Calculations on TiPt2 in Immm, no. 71 with r2SCAN yield a volume of 15.2 Å^3/atom. With HSE06, we obtain for MgBeGe2P4 in C2, no. 5 a volume of 19.6 Å^3/atom. With PBEsol, we obtain for Al2InSb3 in Cmc21, no. 36 a volume of 30.9 Å^3/atom. With PBEsol, we obtain for Pb4Sb2O in I4mm, no. 107 a volume of 27.7 Å^3/atom. With PET-MAD-S 1.6 (machine-learned potential), we obtain for PbCdSn2Se4 in C2/m, no. 12 a volume of 26.9 Å^3/atom. Calculations on Co2AgCu in R-3m, no. 166 with PET-OMat-S (machine-learned potential) yield a volume of 13.0 Å^3/atom. Calculations on Co2RhPd12 in C2/m, no. 12 with SevenNet-0 (machine-learned potential) yield a volume of 14.9 Å^3/atom. With r2SCAN, we obtain for Mg5ZrTa3 in Imm2 a volume of 20.5 Å^3/atom. Calculations on MgZrIrAl in F-43m, no. 216 with PET-MAD-S 1.6 (machine-learned potential) yield a volume of 16.8 Å^3/atom. Calculations on CsRbPtBi2 in Cmcm, no. 63 with PET-OMat-S (machine-learned potential) yield a volume of 41.4 Å^3/atom. Calculations on VCo4Ga3 in I4/mmm, no. 139 with PBEsol yield a volume of 11.5 Å^3/atom. Calculations on CdHg2Te3 in I-4m2, no. 119 with PET-OMAD-S (machine-learned potential) yield a volume of 34.5 Å^3/atom. With r2SCAN, we obtain for Ba2In6Sn in P-3m1, no. 164 a volume of 30.3 Å^3/atom. With PBEsol, we obtain for CuAg3Hg2Si2Se4Te4 in C2, no. 5 a volume of 26.9 Å^3/atom. Calculations on V3Se4 in C2/m, no. 12 with SevenNet-l3i5 (machine-learned potential) (remark: not the ground state) yield a volume of 18.1 Å^3/atom. When V3Se4 (C2/m) is measured, the volume is 18.24 Å³/atom (diffraction). With r2SCAN, we obtain for In3GaAl2N6 in C2 a volume of 12.9 Å^3/atom. With MACE-MPA-0 (machine-learned potential), we obtain for MoPt3 in P63/mmc, no. 194 a volume of 15.2 Å^3/atom. Calculations on YZr5In6 in Immm, no. 71 with SevenNet-l3i5 (machine-learned potential) yield a volume of 22.9 Å^3/atom. Calculations on MgRhCoSi in F-43m, no. 216 with MACE-MPA-0 (machine-learned potential) yield a volume of 12.7 Å^3/atom. With r2SCAN+D3(BJ), we obtain for VSn3SSe7 in Pm, no. 6 a volume of 24.8 Å^3/atom. With SevenNet-0 (machine-learned potential), we obtain for NiAg3Cu2Al8 in Pm, no. 6 (remark: doubtful: it relaxed to a cell whose proportions differ from the given one's by over 8%) a volume of 15.7 Å^3/atom. With MACE-MPA-0 (machine-learned potential), we obtain for Nb2MnRu3 in P4/mmm, no. 123 a volume of 15.4 Å^3/atom. With r2SCAN, we obtain for KAg3ZrSe3S in R3m, no. 160 a volume of 29.0 Å^3/atom. With N12, we obtain for BaSrTi2O6 (BST50) in R3m, no. 160 a volume of 12.3 Å^3/atom. With r2SCAN+D3(BJ)-ATM, we obtain for ZrTi2Se6 in C2/m, no. 12 a volume of 24.0 Å^3/atom. Calculations on Cu2CdPbTe4 in Fmm2, no. 42 with PET-OMat-S (machine-learned potential) yield a volume of 31.9 Å^3/atom. Calculations on Zn2AlIn3Si2N8 in C2, no. 5 with r2SCAN yield a volume of 12.1 Å^3/atom. With PBEsol, we obtain for Ba2EuReO6 in Fm-3m, no. 225 (remark: not the ground state) a volume of 14.9 Å^3/atom. With PBEsol, we obtain for TaCrAlC in P63mc, no. 186 a volume of 12.5 Å^3/atom. Calculations on Na3Ce2C4O12F in P63/mmc with SevenNet-0 (machine-learned potential) yield a volume of 11.8 Å^3/atom. In the lab, it shows a volume of 11.51 Å³/atom (diffraction). Calculations on Mg3HfTi2N6 in C2/m, no. 12 with PBEsol yield a volume of 10.1 Å^3/atom. With PET-MAD-S 1.6 (machine-learned potential), we obtain for In2Sn7 in P-31m, no. 162 a volume of 26.9 Å^3/atom.